WMoS4 (P-6m2), -3% biaxial strain in the (0001) plane / HSE06@PBE / computed bandgap 1.4 eV [experimental value: unstrained WMoS4 (alloy, P63/mmc): band gap = 1.4 eV (photoluminescence at ambient conditions)]
TiWO5 (Pmc2_1, orthorhombic), +1% (001) biaxial strain / DFT-PBE / largest W–ligand distance in the first coordination shell 1.945 Å / lattice strain Δd/d0 of the (001) planes -0.450 %
WMoRh3Al7 (P312) / DFT-r2SCAN / average volume per atom 15 A^3/atom
CoPd (R-3m, rhombohedral) / SevenNet-0 (machine-learned potential) / average volume per atom 13 A^3/atom